First-principles data

L10 IrNb was studied in MACE-MPA-0 (machine-learned potential), where its E_form equals -0.5 eV atom⁻¹.
Within r2SCAN meta-GGA, B2 HfRu is found to have an E_form of -0.9 eV atom⁻¹. In experiments on it, the formation enthalpy is -183.6 kJ/mol (calorimetry).